DFT results

[r²SCAN] AlCu8 (space group I4/mmm): average volume per atom = 11.7 Å³ per atom
[PBEsol] Cs2TeCl4Br2 (space group I4/mmm): average volume per atom = 33.1 Å³ per atom
[PBEsol] Ni6Co2FeMn (space group P2_1/m): average volume per atom = 10.7 Å³ per atom
[PBEsol] Ti4Ru2Fe4Ir2ZnGa3 (space group Fmm2): average volume per atom = 13.0 Å³ per atom
[HSEsol] ordered Cu4Si0.5Ge0.5 (space group P4/m): average volume per atom = 11.8 Å³ per atom
[PBEsol] Rh3BSn (space group I4/mcm): average volume per atom = 13.7 Å³ per atom
[PET-OMat-S (machine-learned potential)] TiNdGe (space group P4/nmm): average volume per atom = 22.7 Å³ per atom [experiment: volume 22.06 Å³/atom (diffraction)]
[PBEsol] ordered Cd0.25Mg0.25Hg0.5S0.75Se0.25 (space group Pm): average volume per atom = 25.4 Å³ per atom
[PET-OMat-S (machine-learned potential)] Ca2Ni2Zn (space group Immm): average volume per atom = 19.2 Å³ per atom
[SevenNet-0 (machine-learned potential)] Cu4Ag3LiBa4As8 (space group I-42m): average volume per atom = 21.7 Å³ per atom
[PBEsol] PdSrSi3 (space group Fmm2): average volume per atom = 18.2 Å³ per atom
[LDA] TiSn4S5Se5 (space group Cm): average volume per atom = 22.5 Å³ per atom
[BEEF-vdW] Al3Sc2Ge2 (space group C2/m): average volume per atom = 17.9 Å³ per atom
[PBEsol] Ta2Zr4Si4C (space group C2/m): average volume per atom = 18.1 Å³ per atom
[PBEsol] Nb3CN2 (space group P-62m): average volume per atom = 10.8 Å³ per atom
[r2SCAN+rVV10] CoFCl (space group P2_1/m): average volume per atom = 17.0 Å³ per atom